{"formula": "BaZrGe2", "sg": "Pmn21, No. 31", "case": "+1% uniaxial strain along [010]", "xc": "rSCAN", "electronic DOS in a window of about ±0.2 eV centered on the Fermi energy [states/eV per atom]": 0.533}
{"formula": "In2AlSb2As", "sg": "P3m1, No. 156", "xc": "PBEsol", "ΔEf [eV per atom]": -0.13}
{"formula": "antiperovskite Mn3ZnC", "sg": "Pm-3m", "observed": "saturation moment per atom 0.6 μB (perovskite)", "xc": "r2SCAN", "net magnetization [μB per atom]": 1.85}
{"formula": "LaZrNO2", "sg": "Pmma", "xc": "PBE", "remark": "doubtful", "mh* (harmonic average over directions) [m_e]": 0.604}
{"formula": "ordered LiTa0.5Nb0.5O3", "sg": "R-3, No. 148", "case": "-1.5% uniaxial strain along [1-100]", "xc": "SevenNet-l3i5 (machine-learned potential)", "average volume per atom [Å^3/atom]": 10.9}
{"formula": "Zr6Al2CO", "sg": "C2/m, No. 12", "case": "-1.2% biaxial strain in the (001) plane", "xc": "PBEsol", "average volume per atom [Å^3/atom]": 17.0}
{"formula": "ordered Y3Sc0.5Ga0.5N4", "sg": "C2/m, No. 12", "xc": "PET-OMAD-S (machine-learned potential)", "ΔEf [eV per atom]": -1.63}
{"formula": "ScSbSe3", "sg": "R3m, No. 160", "xc": "PBE+D3(BJ)", "second-order elastic constant C33 [GPa]": 58.71, "second-order elastic constant C44 [GPa]": 22.25, "Poisson's ratio (Voigt–Reuss–Hill average)": 0.241}
{"formula": "BaAu2Se2", "sg": "I4/mmm", "xc": "WC", "remark": "doubtful", "electronic DOS in a window of about ±0.2 eV centered on the Fermi energy [states/eV per atom]": 0.036}
{"formula": "TiVO4", "sg": "I-4m2, No. 119", "case": "+1.2% biaxial strain in the (001) plane", "xc": "PBE", "average volume per atom [Å^3/atom]": 11.4}
{"formula": "Cu", "sg": "Fm-3m", "observed": "volume 11.81 Å³/atom (diffraction)", "xc": "PBEsol", "average volume per atom [Å^3/atom]": 11.2}
{"formula": "gallium nitride (GaN)", "case": "isolated sheet", "xc": "r2SCAN", "lowest ω_opt(Γ) (< 0 if imaginary) [cm⁻¹]": 270.2}
{"formula": "antifluorite rubidium sulfide", "sg": "Fm-3m, No. 225", "xc": "PBE+D2", "calculated smallest direct gap [eV]": 2.496}
{"formula": "MgV2F10", "sg": "C2/m, No. 12", "xc": "r2SCAN", "net magnetization [μB per atom]": 0.00}
{"formula": "AuIn4", "sg": "Ccce, No. 68", "case": "+2% biaxial strain in the (010) plane", "xc": "r2SCAN", "electronic DOS in a window of about ±0.2 eV centered on the Fermi energy [states/eV per atom]": 0.374, "average in-plane normal stress (+ tensile, − compressive) [GPa]": 1.206}
{"formula": "Pb3Zr2Se7", "sg": "I4/mmm, No. 139", "xc": "PET-OMAD-S (machine-learned potential)", "average volume per atom [Å^3/atom]": 27.5}
{"formula": "wurtzite indium antimonide", "case": "+1.2% uniaxial strain along [11-20]", "observed": "unstrained InSb (zinc blende, F-43m): highest zone-centre phonon 180 cm⁻¹ (Raman spectroscopy)", "xc": "PET-OMat-S (machine-learned potential)", "remark": "without LO-TO splitting", "top zone-centre optical mode [cm⁻¹]": 162}
{"formula": "Pb2SnTiO6", "sg": "Amm2, No. 38", "xc": "PBEsol", "calculated energy band gap [eV]": 2.20}
{"formula": "Pt2ZnSe3", "sg": "P-3m1, No. 164", "xc": "PET-OMat-S (machine-learned potential)", "remark": "without LO-TO splitting", "top zone-centre optical mode [cm⁻¹]": 234}
{"formula": "Nb5VN3", "sg": "Cm, No. 8", "case": "-0.75% biaxial strain in the (001) plane", "xc": "PET-MAD-S 1.6 (machine-learned potential)", "energy relative to the unstrained structure [meV per atom]": 1.272, "average in-plane normal stress (+ tensile, − compressive) [GPa]": -2.121}
{"formula": "ordered Hf0.25Zr0.75Se2", "sg": "Pm, No. 6", "xc": "PBEsol", "density [g/cm^3]": 6.655, "average nearest-neighbour interatomic distance [Å]": 2.683, "lattice parameter a [Å]": 6.851, "b [Å]": 3.861, "length of lattice vector c [Å]": 10.23, "conventional unit cell angle β [deg]": 90.02}
{"formula": "WTiO4", "sg": "Cmmm, No. 65", "case": "+3% uniaxial strain along [001]", "xc": "PBEsol", "lattice parameter a [Å]": 6.573, "b [Å]": 6.787, "length of lattice vector c [Å]": 2.924, "density [g/cm^3]": 7.528, "average nearest-neighbour interatomic distance [Å]": 1.972, "shortest W–X distance (X in the first shell) [Å]": 1.952}
{"formula": "Pb2Pd", "sg": "I4/mmm, No. 139", "observed": "Pb2Pd (I4/mcm): volume 22.95 Å³/atom (diffraction)", "xc": "LDA", "average volume per atom [Å^3/atom]": 22.7}
{"formula": "ordered Hg0.5Zn0.5S0.5Se0.5", "sg": "R3m, No. 160", "xc": "PBE", "remark": "doubtful", "second-order elastic constant C44 [GPa]": 17.93, "Poisson's ratio (Voigt–Reuss–Hill average)": 0.339, "isotropic aggregate VP [km s⁻¹]": 3.510, "S-wave velocity of the polycrystalline material [km s⁻¹]": 1.734, "Debye characteristic temperature from elastic data [K]": 198.0}
{"formula": "NiRu", "sg": "R-3m, No. 166", "xc": "r2SCAN", "electronic DOS in a window of about ±0.2 eV centered on the Fermi energy [states/eV per atom]": 1.179, "avg. Fermi velocity vF [10⁵ m/s]": 4.070}
{"formula": "La3Ge2N3O4", "sg": "I-4m2, No. 119", "xc": "r2SCAN", "remark": "doubtful: the result may have an error that comes from the set-up or the analysis", "electron band mass [m_e]": 0.44}
{"formula": "C14 ScFe2", "sg": "P63/mmc", "case": "spins alternating (11-20) planes", "xc": "PBEsol", "calculated energy band gap [eV]": 0.00}
{"formula": "tetragonal molybdenum monoboride", "observed": "formation enthalpy -0.538 eV per atom (at 298 K)", "xc": "MACE-MPA-0 (machine-learned potential)", "ΔEf [eV per atom]": -0.52}
{"formula": "B2NP", "sg": "R3m", "xc": "LDA", "remark": "doubtful: it includes the strain energy of another functional's geometry", "ΔEf [eV per atom]": -0.43}
{"formula": "Ta3W", "sg": "Cmmm, No. 65", "xc": "PBEsol", "electronic DOS in a window of about ±0.2 eV centered on the Fermi energy [states/eV per atom]": 1.081, "avg. Fermi velocity vF [10⁵ m/s]": 4.838}
{"formula": "ordered MgGe0.5Si0.5N2", "sg": "Pc, No. 7", "case": "+0.75% uniaxial strain along [001]", "xc": "PBE", "lattice parameter a [Å]": 5.121, "b [Å]": 6.563, "length of lattice vector c [Å]": 5.461, "density [g/cm^3]": 3.716, "average nearest-neighbour interatomic distance [Å]": 1.871, "shortest Ge–X distance (X in the first shell) [Å]": 1.856}
{"formula": "chalcopyrite copper aluminum ditelluride", "observed": "band gap 2.06 eV (approximate)", "xc": "HSEsol", "calculated energy band gap [eV]": 2.17}